Computed values

Crystal	Space group	System	lab value	Functional	Calculated E_g [eV]
Lu2Si2O7	C2/m	(110) surface, 15.9 Å film	bulk Lu2Si2O7 (C2/m): optical gap = 7.15 eV (10 K, exciton peak in synchrotron VUV luminescence excitation)	r2SCAN	4.71